| Crystal | Space group | Case | Theory | Remark | Result | observed |
|---|---|---|---|---|---|---|
| MoS<sub>2</sub>Se<sub>2</sub>Sn | Pm | two-dimensional crystal, 1 layer | r²SCAN+rVV10 | - | workfunction 5.99 eV | - |
| HgS<sub>2</sub>Zn | P6<sub>3</sub>mc | - | HSE06 | - | calculated minimum direct band gap 1.427 eV | - |
| GeSi<sub>3</sub>Ti<sub>2</sub> | P2/c | (001)-oriented surface, 8.6 Å film | RPBE | - | workfunction 3.69 eV | - |
| carbon | R-3m | two-dimensional crystal, 1 layer | r²SCAN | doubtful | workfunction 4.30 eV | C (graphene monolayer, P63/mmc): work function = 4.4 eV (monolayer, UPS) |
| Pt<sub>4</sub>SSe<sub>5</sub>Te<sub>2</sub> | - | two-dimensional crystal | PBE+D3(BJ) | - | mean NN distance 2.534 Å; out-of-plane distance between the outermost atoms 7.676 Å; lattice constant a 3.790 Å; b 6.557 Å; avg. distance from Se to its 3 NNs 2.551 Å; avg. distance from S to its 3 NNs 2.443 Å | - |
| BiNaSeTe | R3m | - | PW91 | doubtful: it includes the strain energy of another functional's geometry | formation energy per atom -0.65 eV/atom | - |
| Hf<sub>2</sub>N<sub>2</sub>O | I4/mmm | neutral N monovacancy (VN), 25-atom cell, from the pure elements | MACE-MPA-0 (machine-learned potential) | - | defect formation energy 4.31 eV | - |
| tetragonal WO3 | P4/ncc | V substituting for W, 1 in 8 | PBEsol | doubtful: the cells may differ in a second way, such as a distortion that only some of them made, so their differences needn't come from the stated change | calculated widest DOS gap near the Fermi level E<sub>F</sub> 1.196 eV; calculated energy gap between occupied and unoccupied states 0.000 eV | undoped WO3 (phase not stated): band gap = 2.8 eV (indirect, approximate) |
| In<sub>2</sub>N<sub>5</sub>Y<sub>3</sub> | R-3m | - | PBE | - | mean atomic volume 14.0 Å³/atom | - |
| SSeZr | P-3m1 | two-dimensional crystal, 4 layers | LDA | - | CBM depth below vacuum 5.52 eV | - |
| Cl<sub>2</sub>NbS<sub>2</sub> | C2/m | two-dimensional crystal, 2 layers | HSE06 | doubtful: the step to a band edge, which was taken from another method's bands, may not hold here | calculated VBM–CBM gap 2.52 eV | bulk Cl2NbS2 (C2/m): band gap = 1.89 eV (single crystal, 298 K, indirect, optical absorption) |
| Al<sub>2</sub>InP<sub>3</sub> | P3m1 | two-dimensional crystal, 2 layers | r²SCAN | - | DOS within ~0.2 eV of E<sub>F</sub> 0.447 states/eV per atom | - |
| B<sub>2</sub>Fe<sub>2</sub>NiPt | Fmm2 | - | PBE | - | mean atomic volume 9.9 Å³/atom | - |
| CoMn | P-6m2 | - | PBEsol | - | DOS within ~0.2 eV of E<sub>F</sub> 1.299 states/eV per atom; avg. Fermi velocity v<sub>F</sub> 3.180 10⁵ m/s | - |
| MgO<sub>2</sub>Zn | P-4m2 | Au incorporated on the Mg sublattice (AuMg), under +2% of biaxial strain in the (001) plane, 1 in 8 | vdW-DF-C09 | - | total magnetic moment per cell 1 μ_B; largest atomic spin magnetic moment 0.333 μ_B | - |
| MoSe<sub>2</sub>Te<sub>2</sub>W | Pm | I incorporated on the Se sublattice (ISe) (site 1 of 4), 25% I | rev-vdW-DF2 | doubtful: the average over energy may be far from the value at the Fermi level itself, and can even change the other way | DOS within ~0.4 eV of E<sub>F</sub> 0.327 states/eV per atom | - |
| Li4MgZnSiGeO8 | Pm | - | SevenNet-0 (machine-learned potential) | - | VRH shear modulus G 41.36 GPa; Hill-averaged Young's modulus 106.4 GPa; highest Gamma-point phonon wavenumber of the calculated cell 861.6 cm⁻¹; excess enthalpy over a mechanical mixture of Pm Li<sub>4</sub>Mg<sub>2</sub>SiGeO<sub>8</sub> and Pm Li<sub>4</sub>Zn<sub>2</sub>SiGeO<sub>8</sub> 0.079 meV atom⁻¹ | - |
| NbWReS6 | - | sheet | HSE06@PBE | - | VBM depth below vacuum 5.98 eV | - |
| Ge<sub>4</sub>SeTe<sub>3</sub> | - | two-dimensional crystal | PBE | - | mean NN distance 2.662 Å; out-of-plane distance between the outermost atoms 3.079 Å; lattice constant a 8.393 Å; b 8.720 Å; avg. distance from Se to its 3 NNs 2.604 Å; avg. distance from Te to its 3 NNs 2.844 Å | - |
| BiNaY | I4/mmm | Mg incorporated on the Bi sublattice (MgBi), 25% Mg | r²SCAN | - | DOS within ~0.4 eV of E<sub>F</sub> 0.598 states/eV per atom | - |
| Al<sub>2</sub>O<sub>5</sub>Si | Pnnm | Sn incorporated on the Al sublattice (SnAl) (5-fold site), 1 in 8 | TPSS | - | total magnetic moment per cell 0.944 μ_B; largest atomic spin magnetic moment 0.346 μ_B | - |
| Al<sub>3</sub>GaP<sub>4</sub> | P-43m | Hg incorporated on the Ga sublattice (HgGa), 1 in 4 | LDA | - | calculated widest DOS gap near the Fermi level E<sub>F</sub> 1.456 eV; calculated energy gap between occupied and unoccupied states 0.000 eV | - |
| SnHf3O8 | P3m1 | - | PBEsol | - | formation energy per atom -2.81 eV/atom | - |
| tantalum disulphide | R-3m | two-dimensional crystal, 1 layer | vdW-DF2 | doubtful: it includes the strain energy of another functional's geometry | formation energy per atom -1.08 eV/atom | - |
| Nb<sub>2</sub>O<sub>10</sub>TaV | P1 | - | PBE | - | excess enthalpy over a mechanical mixture of Cm TaNbO<sub>5</sub> and Cm VNbO<sub>5</sub> 18.89 meV atom⁻¹ | - |
| F<sub>3</sub>GeTl | P2<sub>1</sub>/m | - | LDA | - | calculated minimum direct band gap 3.312 eV | - |
| NbSi<sub>2</sub>Ti | Immm | (010)-oriented surface, 6.7 Å film | PBEsol | - | calculated VBM–CBM gap 0.00 eV | - |
| CoNi<sub>2</sub>Si<sub>6</sub> | P-3m1 | (10-10)-oriented surface, 13.1 Å film | PET-OMat-S (machine-learned potential) | - | surface formation energy 1.47 J/m² | - |
| Al<sub>2</sub>AsP | R3m | Te incorporated on the As sublattice (TeAs), 1 in 7 | PBE | - | calculated widest DOS gap near the Fermi level E<sub>F</sub> 1.407 eV; calculated energy gap between occupied and unoccupied states 0.000 eV | - |
| Ge<sub>3</sub>Pb | P-4m2 | As incorporated on the Pb sublattice (AsPb), 1 in 8 | PBEsol | - | ΔE<sub>sub</sub> -0.30 eV | - |
| Mg<sub>2</sub>O<sub>8</sub>Pd<sub>3</sub> | P6<sub>3</sub>mc | Au incorporated on the Pd sublattice (AuPd), 1 in 6 | PBEsol | doubtful | total magnetic moment per cell 0.376 μ_B; largest atomic spin magnetic moment 0.120 μ_B | - |
| AsMo<sub>2</sub>P | Pmc2<sub>1</sub> | (010)-oriented surface, 19.2 Å film | LDA | - | DOS within ~0.2 eV of E<sub>F</sub> 0.639 states/eV per atom | - |